{"compound": "Li₂SiO₃", "space_group": "No. 36", "system": "biaxial ε_∥ = -1.2%, (001) plane", "method": "r²SCAN", "longest O bond length in the first coordination shell [angstrom]": 1.686, "lattice strain Δd/d_0 of the (001) planes [%]": 1.048}
{"compound": "Na₂NbAsO₆", "space_group": "No. 155", "method": "revPBE", "average volume per atom [Å3/atom]": 16.4}
{"compound": "CdPb₅S₆", "space_group": "No. 35", "method": "HSE06@PBE", "calculated energy gap [eV]": 0.62}
{"compound": "WMoS4", "system": "sheet, +1% uniaxial strain in its plane, at right angles to a shortest lattice vector", "method": "vdW-DF-cx", "E_vac − E_VBM [eV]": 5.91}
{"compound": "Zr₄V₄W₃Re", "space_group": "No. 12", "system": "uniaxial strain ∥ [100]: -1%", "method": "GGA-PBE", "average volume per atom [Å3/atom]": 17.4}
{"compound": "SrNbO3", "space_group": "Imma", "method": "GGA-PBE", "average volume per atom [Å3/atom]": 13.3, "experiment": "SrNbO3 (Pnma): volume = 13.07 Å³/atom (diffraction)"}
{"compound": "AuZnAl", "space_group": "No. 216", "method": "MACE-MPA-0 (machine-learned potential)", "remark": "without LO-TO splitting", "highest optical phonon frequency at Γ [cm-1]": 218}
{"compound": "Mn2GaAl", "space_group": "Pmmm", "system": "no spin", "method": "DFT-LDA", "remark": "doubtful: it includes the strain energy of another functional's geometry", "energy relative to the FM-initialized state [meV per Mn atom]": 148.5}